DFT-r2SCAN predicts that CrVLi₂O₄ [C2/m] (+3% uniaxial strain parallel to [001]) has a largest single-site spin moment (m_max) of 2.788 μ_B. HSE06@PBE predicts that NaAgCl2 [P4/mmm] has a calculated minimum direct band gap of 4.642 eV. PET-OMat-S (machine-learned potential) predicts that Cd₂BaSb₂ [Cmc2₁] (remark: without LO-TO splitting) has a highest phonon wavenumber at q = 0 (without LO–TO splitting) of 132 cm^-1. DFT-PBEsol gives Cu₂S [Pn-3m] (-3% isotropic strain within the (001) plane) a strain energy of 0.559 meV per atom and a mean in-plane stress σ_∥ (positive = tensile) of -0.111 GPa. DFT-PBE gives GaNi₂As [Pmn2₁] an E_f of -0.34 eV atom⁻¹. HSE06@PBE predicts that a nanosheet of ordered Hf₀.₄Zr₀.₆S₂ (isotropic in-plane strain of -2.4%) has a VBM depth below vacuum of 6.79 eV. PET-OMat-S (machine-learned potential) predicts that Al₆CoPt₅ [Cmmm] has a lowest ω_opt(Γ) (< 0 if imaginary) of -40.51 cm^-1. DFT-PBEsol gives BiSn₂Ni₃Cu [Cm] a cell length a of 11.92 Å, a lattice constant b of 3.992 Å, a c-axis length of 5.225 Å, a mass density of 9.671 g cm⁻³, an average distance from each atom to its closest neighbor of 2.521 Å and an angle β between the conventional lattice vectors a and c of 108.7 deg. PBE+U predicts that VYCaO₄ [Cmcm] has a V/N of 12.7 A^3/atom. DFT (LDA) gives L12 Ni3Fe [Pm-3m] a near-Fermi-level density of states (DOS, window half-width ≈ 0.2 eV) of 0.821 states/eV per atom, a spin polarization P close to the Fermi level of -60.13 % and a largest single-site spin moment (m_max) of 2.757 μ_B. Experiment gives it an ordered moment of 3 μB (for Fe, ordered alloy, approximate value, neutron scattering). DFT-PBE predicts that ZrTiSi2 [P21/m] (+0.5% biaxial strain in the (010) plane) has a longest Si–neighbour distance in the first coordination sphere of 2.879 Å and a strain component in the direction normal to (010) of -0.371 %. DFT-r2SCAN predicts that Hf3Zr5N8 [P3m1] has an E_f of -1.96 eV atom⁻¹. DFT-PBE gives ScLuAl2O6 [R3] a mass density of 5.763 g cm⁻³, an average distance from each atom to its closest neighbor of 1.952 Å, a cell length a of 5.135 Å, a c-axis length of 14.00 Å and an average nearest-neighbor distance at the 6-coordinate Lu site of 2.227 Å. HSE06@PBE predicts that HTaO₃ [R-3] has a calculated minimum direct band gap of 4.720 eV. DFT-PBEsol predicts that Co2Pd2Mn [R3m] has a V/N of 12.8 A^3/atom. DFT-PBEsol predicts that Na2HgSn [F-43m] has a V/N of 23.4 A^3/atom. WC predicts that a sheet of CrBr3 has an electron affinity χ of 4.81 eV. DFT-PBEsol gives double perovskite MoNiBa₂O₆ a mass density of 6.831 g cm⁻³, an average distance from each atom to its closest neighbor of 2.121 Å, a cell length a of 7.994 Å and an average nearest-neighbor distance at the 12-coordinate Ba site of 2.827 Å. As measured, MoNiBa2O6 (Fm-3m) has a = 8.049 Å (diffraction). DFT-PBEsol gives YInSc₂N₄ [P2/m] an E_f of -1.45 eV atom⁻¹. DFT-PBEsol predicts that LaAgOS [P3m1] (remark: doubtful: the gap is so narrow that the bands may be crossed or inverted) has a calculated electronic band gap of 0.05 eV. rev-vdW-DF2 predicts that ordered WSe₀.₅Te₁.₅ [P3m1] (-4.5% uniaxial strain parallel to [1-100]) has a mean ε_trans of 0.908 %. DFT-PBEsol predicts that Al₂ScYN₄ [Pmm2] (uniaxial [100] strain of -4.5%, laterally clamped) has an average electron effective mass of 0.32 m₀. DFT-PBE gives Sc₂H₃P₃O₉ [P6₃/m] (+1.5% isotropic strain within the (0001) plane) a V/N of 14.9 A^3/atom. Experiment gives unstrained Sc2H3P3O9 (P63/m) a volume of 13.52 Å³/atom (293 K, diffraction). DFT-PBE predicts that Ga₂NP [R3m] has a V/N of 16.2 A^3/atom. DFT-PBE predicts that Au3Ag3Sn2 [Pmm2] has a near-Fermi-level density of states (DOS, window half-width ≈ 0.2 eV) of 0.271 states/eV per atom. DFT-PBEsol predicts that Fe₂KSe₃ [Cmcm] has a magnetization M of 0.94 Bohr magnetons per atom. DFT-PBE predicts that ordered InP₀.₅Sb₀.₅ [P3m1] has a single-crystal elastic constant C44 of 18.88 GPa, a polycrystalline Poisson's ratio ν (Hill average) of 0.287, an empirical Vickers hardness estimate of 3.342 GPa, a polycrystalline longitudinal elastic wave velocity v_l of 3.822 km/s, a transverse elastic wave velocity in the polycrystal of 2.088 km/s and a Debye temperature (elastic) of 220.1 K. DFT-r2SCAN gives InPd₂Sb [Pmn2₁] an E_f of -0.51 eV atom⁻¹. DFT-PBEsol predicts that CrTi₂N₃ [C2/m] has a magnetization M of 0.21 Bohr magnetons per atom. PET-OMAD-S (machine-learned potential) gives Zn₃Be₂S₃Se₂ [R3m] (-2.25% (0001) biaxial strain, out-of-plane dimension fixed) a strain energy of 10.76 meV per atom and a mean in-plane stress σ_∥ (positive = tensile) of -4.387 GPa. r2SCAN+D4 gives Bi₂OSBr₂ [P-4m2] an average electron effective mass of 0.25 m₀. DFT-PBEsol gives ordered In₀.₂₅Ga₀.₇₅As [Amm2] (+1.5% isotropic strain within the (001) plane) a V/N of 24.4 A^3/atom.